DFT results

Task: estimate the PBEsol result for a (100) slab of TiVO₄ (I4̄m2) (3.8 Å thick film).
Answer: vacuum work function 4.7 eV

Q: What does PBEsol give for the (010) surface of TiNbSi4 (Amm2) (3.6 Å film)?
A: The vacuum work function is 4.5 eV.

Task: estimate the PBE result for a sheet of NbSeTe (P63mc) (5 layers) (remark: doubtful).
Answer: vacuum work function 5.2 eV

Task: estimate the PBEsol result for a (110) slab of WGeSi (I4mm) (6.9 Å thick film).
Answer: vacuum work function 4.4 eV

Q: What does WC give for a Cl substitutional on S (next to 2 Hf and 1 Sn) in a sheet of HfSnS₄ (x_Cl = 12.5%) (remark: doubtful)?
A: The vacuum work function is 5.3 eV.

Q: What does r2SCAN+D3(BJ) give for a two-dimensional structure of InGaO₂ (R3m) (4-layer slab) (remark: doubtful)?
A: The vacuum work function is 5.2 eV.

Q: What does LDA give for a (001) slab of B20 CoGe (P2₁3) (9.3 Å thick film)?
A: The vacuum work function is 4.5 eV.

Q: What does PBEsol give for a (001) slab of MoPt2-type VPt₂ (Immm) (12.6 Å thick film)?
A: The vacuum work function is 5.4 eV.

Q: What does PBEsol give for a (100) slab of FeTeSe (Pmn2₁) (5.6 Å thick film) (remark: doubtful)?
A: The vacuum work function is 4.8 eV.

Task: estimate the PBEsol result for a (112̄0) slab of CuZnS₂ (P3m1) (3.7 Å thick film).
Answer: vacuum work function 5.8 eV

Task: estimate the PBE result for a (111) film of Rh (about 11 Å thick, with Co for the outermost Rh).
Answer: vacuum work function 4.7 eV

Q: What does PBEsol give for a (100) slab of Fe₄Co (C2/m) (10.5 Å thick film) (remark: doubtful)?
A: The vacuum work function is 4.7 eV.

When Ge2Sb2Te5 (metastable rock salt, Fm-3m) is measured, the work function is 5.1 eV (film, (111) face, laser photoemission).
Q: What does PBEsol give for the (010) surface of Ge2Sb2Te5 (Cm) (9.0 Å film)?
A: The vacuum work function is 4.7 eV.

Task: estimate the PBE result for the (10-10) surface of TiNbC2 (R-3m) (5.4 Å film).
Answer: vacuum work function 4.0 eV

Q: What does PBE give for a (100) slab of TaWO₄ (Cmmm) (7.0 Å thick film)?
A: The vacuum work function is 4.7 eV.

Task: estimate the vdW-DF2 result for a (110) slab of B2 NiMn (Pm3̄m) (8.1 Å thick film).
Answer: vacuum work function 4.4 eV

Q: What does PBE give for a (101) slab of LaRu₂P₂ (I4/mmm) (11.3 Å thick film)?
A: The vacuum work function is 4.7 eV.

Q: What does PBE give for a (112̄0) slab of TiMoN₂ (P6̄m2) (5.7 Å thick film)?
A: The vacuum work function is 3.9 eV.

Q: What does WC give for a (010) slab of CoB (Pnma) (9.1 Å thick film)?
A: The vacuum work function is 5.2 eV.

Task: estimate the LDA result for a (010) slab of WMoSi₄ (Cmmm) (11.7 Å thick film).
Answer: vacuum work function 4.6 eV

Task: estimate the LDA result for a (112̄0) slab of Ni₂GaAl₂ (P3m1) (6.0 Å thick film).
Answer: vacuum work function 4.8 eV

Task: estimate the PBEsol result for a (101̄0) slab of Zr₂TaC₃ (P3̄m1) (5.6 Å thick film).
Answer: vacuum work function 3.6 eV

Task: estimate the optB86b-vdW result for the (100) surface of tetragonal CsO2 (I4/mmm) (8.9 Å film).
Answer: vacuum work function 3.7 eV

Q: What does PBE give for a (100) slab of PbSiGe₂ (Pmn2₁) (6.3 Å thick film)?
A: The vacuum work function is 4.1 eV.